Simulation summary

formula  symmetry  system  functional  remark  result  lab value
cubic Na₅Ag₃Se₄  P-43m, #215  -  HSE03  doubtful: it includes the strain energy of another functional's geometry  energy of mixing from Na2Se and Ag2Se in the Fm-3m structure -16.81 meV/atom  -
rhombohedral Zr₃WTiC₅  R3m, #160  -  r2SCAN+SOC  -  density of states within about 0.4 eV of the Fermi level 0.222 states/eV per atom  -
rhombohedral Ti₂CN  R-3m, #166  neutral titanium vacancy, pure-element reservoirs, 28-atom supercell  DFT-PBEsol  -  formation energy 6.17 eV  -
hexagonal LiBiBa₆N₂  P-6m2, #187  -  DFT-r2SCAN  -  volume 36.6 Å³ per atom  -
Fe₃Ge  -  (111)-oriented film, roughly 8 Å in thickness, outermost Fe sites occupied by Pt  DFT-PBEsol  -  net magnetic moment 0.89 μB per atom  -
rhombohedral Ga₂SbBi(11-20)  R3m, #160  thickness t = 4.5 Å  DFT-PBE  -  electron affinity 3.82 eV  -
rhombohedral ordered KCl₀.₅I₀.₅(11-20)  R-3m, #166  thickness t = 4.5 Å  WC  -  ionization potential 5.31 eV  -
pyrite-type silicon diphosphide(001)  -  thickness t = 11.4 Å  DFT-PBEsol  -  mean distance to the nearest neighbour 2.219 Å; distance between the film's outermost nuclei 10.08 Å; shortest distance between two atoms 2.158 Å  -
orthorhombic Ni₂GaAs(010)  Pmn2₁, #31  thickness t = 10.9 Å  PET-OMat-S (machine-learned potential)  -  surface energy 1.57 J/m²  -
tetragonal Fe₂PtPd(100)  I4/mmm, #139  thickness t = 5.7 Å  r2SCAN+rVV10  -  work function 4.83 eV  -
In3GaSe2S2  P3m1  Zn substituting for Ga, under -3% of biaxial strain in the (0001) plane, 1 in 4  PBE+D3(BJ)  -  lattice constant a 3.770 Å; lattice constant c 16.31 Å; mean distance from the doped site to its 4 nearest neighbours 2.477 Å; change in volume per atom -1.739 %  -
trigonal WMoSeSTe₂  P3m1, #156  neutral antisite tungsten on the tellurium sublattice (site 1 of 4), 36-site supercell  rev-vdW-DF2  -  mean outward shift of the defect site's first shell of neighbours -0.203 Å; largest shift of a host atom 0.205 Å  -
monoclinic Al₆N₄AsP  Cm, #8  -  MACE-MPA-0 (machine-learned potential)  -  formation energy -0.99 eV per atom  -
monoclinic ordered Hf₀.₅Ti₀.₅O₂(001)  P2/c, #13  thickness t = 10.3 Å  HSEsol  -  electron affinity 3.36 eV  -
monoclinic InSe  C2/m  sheet, 2 layers  PBE+D3(BJ)  -  electron affinity 3.96 eV  InSe (layered, R3m): electron affinity 4.45 eV (few layers)
tetragonal dicopper sulfide(001)  -  thickness t = 13.0 Å  DFT-r2SCAN  -  surface energy 0.54 J/m²  -
rhombohedral ordered Ba₀.₅Sr₀.₅F₂(11-20)  R-3m, #166  thickness t = 8.6 Å  HSE06@PBE  -  theoretical band gap 7.45 eV  -
hcp aluminium  P6₃/mmc, #194  neutral vacancy, 36-site supercell  DFT-PBE  -  density of states within about 0.4 eV of the Fermi level 0.447 states/eV per atom  -
orthorhombic Pb₄HfNbTi₂O₁₂  Amm2, #38  -  DFT-PBEsol  -  energy of mixing from Pb2HfTiO6 and Pb2NbTiO6 in the Pmm2 structure 8.367 meV/atom  -
3C-metallic silver  -  substitutional palladium, 1/27 substitution  DFT-PBE  -  lattice constant a 4.141 Å; mean distance from the doped site to its 12 nearest neighbours 2.913 Å; change in volume per atom -0.686 %  -
PbSiC2  R3m  (11-20) surface, 8.5 Å film  PBE+D3  -  work function 4.43 eV  -
rhombohedral In₄AlP₃As₂  R3m, #160  -  HSE03  -  theoretical widest gap near the Fermi level 1.049 eV; theoretical gap between filled and empty levels 1.049 eV  -
AlB2-type vanadium diboride  -  neutral vanadium vacancy, 24-atom host supercell, B-rich regime  PET-OMAD-S (machine-learned potential)  -  formation energy 0.36 eV  -
rhombohedral MgO₂ (magnesium dioxide)  R-3m, #166  (11-20) surface, thickness t = 7.9 Å  HSE06@PBE  -  electron affinity 1.67 eV  -
InSb (indium monoantimonide)  -  (110)-oriented film, roughly 9 Å in thickness, outermost Sb sites occupied by As  DFT-PBE  -  mean distance to the nearest neighbour 2.740 Å; height between the outermost atoms 7.108 Å; distance from a replaced site to the nearest atom of the rest of the film 2.684 Å  -
wurtzite aluminum monophosphide(11-20)  P6₃mc, #186  thickness t = 3.9 Å  PBE+rVV10L  -  ionization potential 5.99 eV  -
rhombohedral Bi₃AlO₆  R3, #146  -  DFT-PBEsol  -  volume 14.0 Å³ per atom  -
trigonal Cd₂Hg₂TeSe₃  P3m1, #156  -  DFT-PBEsol  -  energy of mixing from CdHgTe2 and CdHgSe2 in the P3m1 structure 5.731 meV/atom  -
monoclinic Al₅Ga₃As₄Sb₄  Pm, #6  -  DFT-r2SCAN  -  density 4.504 g/cm³; mean distance to the nearest neighbour 2.525 Å; lattice constant a 7.255 Å; lattice constant b 4.192 Å; lattice constant c 13.92 Å; β of the conventional cell 100.1 °  -
Ta3CN2  Amm2  (010) surface, 18.3 Å film  DFT (LDA)  -  density of states within about 0.2 eV of the Fermi level 0.356 states/eV per atom  -
hexagonal ordered Ta₀.₅Nb₀.₅N(11-20)  P-6m2, #187  thickness t = 8.9 Å  DFT (LDA)  doubtful: it includes the strain energy of another functional's geometry  surface energy 3.26 J/m²  -
orthorhombic Cs₂Pb₂Cl₃IBr₂  Pmm2, #25  -  DFT-PBEsol  doubtful: the cell and its end members may not have kept one structure  energy of mixing from Cs2Pb2Cl3Br3 and Cs2Pb2Cl3I3 in the Pmmm structure 5.091 meV/atom  -